Calculated properties

Q: What does hybrid DFT (HSE06) give for cubic MgB6 [#221]?
A: The calculated bandgap is 0.35 eV.

Task: estimate the LDA (VWN) result for B19 TiPd [#51].
Answer: density of electronic states g(E) within roughly 0.2 eV on either side of the Fermi level 1.203 states/eV per atom and average band velocity magnitude at EF 2.903 10⁵ m/s

Task: estimate the DFT-PBEsol result for ZrNb4Co [P4/mmm].
Answer: heat of formation 0.05 eV per atom

Q: What does optPBE-vdW give for tetragonal S [#139] (pressure: 2 GPa)?
A: The atomic volume is 21.8 Å^3/atom.
As measured, S (Fddd) at ambient pressure has a volume of 26.15 Å³/atom (293 K, diffraction).

Q: What does hybrid DFT (HSE06) give for rhombohedral In6WO12 [#148] (+1.6% biaxial strain parallel to (10-10))?
A: The calculated bandgap is 3.51 eV.

Q: What does DFT (r2SCAN) give for In2TeSe [Fmmm] (-2.25% biaxial strain in the (010) plane)?
A: The longest Se–neighbour distance in the first coordination sphere is 2.618 Å and the lattice strain perpendicular to the (010) planes is 1.765 %.

Task: estimate the SCAN result for monoclinic ZrGeO4 [#14] (remark: doubtful: it includes the strain energy of another functional's geometry).
Answer: heat of formation -2.74 eV per atom

Task: estimate the DFT (r2SCAN) result for rhombohedral CdZn6Se7 [#160] (+1.5% equibiaxial strain in (0001), other strain components zero).
Answer: hole effective mass (harmonic mean over directions) 0.428 m0, E(ε) − E(0) 4.692 meV atom⁻¹ and average in-plane normal stress (+ tensile, − compressive) 2.060 GPa

Task: estimate the vdW-DF-cx result for tetragonal Re4Fe2PtCo3 [#99] (remark: doubtful: it includes the strain energy of another functional's geometry).
Answer: heat of formation 0.16 eV per atom

Q: What does rev-vdW-DF2 give for 1T-TiSe2 [#164] ([11-20] axis strained uniaxially by -0.75%)?
A: The atomic volume is 21.3 Å^3/atom.
Experimentally, unstrained TiSe2 (P-3m1) has a volume of 21.60 Å³/atom (diffraction).

Q: What does DFT (LDA) give for NbZn2 [I4/mmm]?
A: The density of electronic states g(E) within roughly 0.2 eV on either side of the Fermi level is 0.274 states/eV per atom and the average band velocity magnitude at EF is 7.216 10⁵ m/s.

Q: What does PET-OMat-S (machine-learned potential) give for Mn2Co3Al [Cmmm] (-1% uniaxial strain along [001])?
A: The atomic volume is 11.5 Å^3/atom.